Calculated properties

Within PET-OMat-S (machine-learned potential), Al in No. 225 is found to have a cell volume per atom of 16.4 Å³ per atom. In experiments on it, the volume is 16.41 Å³/atom (diffraction).
zinc-blende ZnTe was studied in r2SCAN+D4, where its cell volume per atom equals 28.2 Å³ per atom. When it is measured, the volume is 28.22 Å³/atom (diffraction).